Simulation summary

We ran HSE on cubic InPaO₃ in No. 221 and found that its V/N is 16.6 A^3/atom. When tetragonal Lu₅Co₃ in No. 130 is calculated with r²SCAN, the V/N is 20.5 A^3/atom. We ran r²SCAN+rVV10 on Li2BeSnTe4 in I-42m and found that its V/N is 28.8 A^3/atom. When Sc5O6 in C2/m is calculated with r²SCAN, the V/N is 11.6 A^3/atom. We ran r²SCAN on rhombohedral Sc₆ZrN₇ in No. 148 and found that its V/N is 11.4 A^3/atom. We ran r²SCAN+rVV10 on Ag7Cd3Ga9Te20 in R3 and found that its V/N is 29.9 A^3/atom. When monoclinic Cs₂K₄Pd₃C₆ in No. 12 is calculated with r²SCAN, the V/N is 25.7 A^3/atom. We ran r²SCAN+rVV10 on orthorhombic La₂SiAs in No. 63 and found that its V/N is 28.1 A^3/atom. When rhombohedral Sc₅O₄N in No. 166 is calculated with r²SCAN, the V/N is 11.1 A^3/atom. When LiCo3Ni4Si14 in C2/m is calculated with r²SCAN, the V/N is 12.3 A^3/atom. When orthorhombic Mo₃O₇F₂ in No. 63 is calculated with r²SCAN, the V/N is 14.1 A^3/atom. When rhombohedral SnGeTeSe in No. 160 is calculated with r²SCAN+rVV10, the V/N is 27.6 A^3/atom. We ran HSE06+D3 on orthorhombic I titanium dioxide and found that its V/N is 9.3 A^3/atom. In the lab, it shows a volume of 10.72 Å³/atom (diffraction). We ran r²SCAN on monoclinic CuHgGaTe₃ in No. 8 and found that its V/N is 29.8 A^3/atom. When triclinic nickel dichromate (NiCr₂O₇) in No. 2 is calculated with r²SCAN+U, the V/N is 16.4 A^3/atom. We ran r²SCAN on tetragonal MgNbN₂ in No. 141 and found that its V/N is 10.2 A^3/atom. When ZnMnTi2O6 in R3 is calculated with r²SCAN+U, the V/N is 10.5 A^3/atom. When cubic Ca₂Te₂O₇ in No. 227 is calculated with r²SCAN, the V/N is 13.6 A^3/atom. When tetragonal AgCuZnSiTe₄ in No. 82 is calculated with r²SCAN+rVV10, the V/N is 27.7 A^3/atom. We ran r²SCAN on tetragonal Li₂Sr₈O(O₂)₈ in No. 139 and found that its V/N is 13.4 A^3/atom. We ran r²SCANh on Zn3TeS2 in Cc and found that its V/N is 22.3 A^3/atom. When tetragonal Li₃InBi₂ in No. 122 is calculated with r²SCAN+rVV10, the V/N is 25.6 A^3/atom. We ran r²SCAN on cubic LiNiGa₂ in No. 225 and found that its V/N is 12.4 A^3/atom. When trigonal KHf₂Ni₂BiSb₂ in No. 156 is calculated with r²SCAN, the V/N is 24.4 A^3/atom.